Calculated properties

hybrid DFT (HSE06) gives BiScAl2O6 (space group I-42m) (at 8 GPa) a calculated electronic band gap of 3.83 eV. In the lab, unstrained InGaO3 (β-Ga2O3 type, C2/m) shows a band gap of 3.3 eV (approximate). DFT (LDA) gives InGaO3 (space group R3c) (on the lattice of InAlO3) a calculated electronic band gap of 2.03 eV. When WO3 (P6/mmm) is measured, the band gap is 2.81 eV (nanostructure, UV-vis diffuse reflectance). HSE06@PBE gives hexagonal WO3 (space group P6/mmm) (+1.5% shear strain between [11-20] and [1-100]) a calculated electronic band gap of 2.16 eV. r2SCAN+D3(BJ) predicts that Al2Se2Te (space group R-3m) has a calculated electronic band gap of 0.00 eV. LAK gives hexagonal perovskite RbNiCl3 (+2% uniaxial strain along [0001]) a calculated electronic band gap of 2.55 eV. DFT-PBEsol predicts that YFe4Al8 (space group I4/mmm) (-1.6% biaxial strain in the (001) plane) has a calculated electronic band gap of 0.00 eV. DFT-PBE predicts that Ge2Si (space group C2/m) (+1% biaxial strain in the (001) plane) has a calculated electronic band gap of 0.35 eV. GW (G₀W₀@PBEsol) gives AlNbO4 (space group P-4m2) (at 5 GPa) a calculated electronic band gap of 3.65 eV.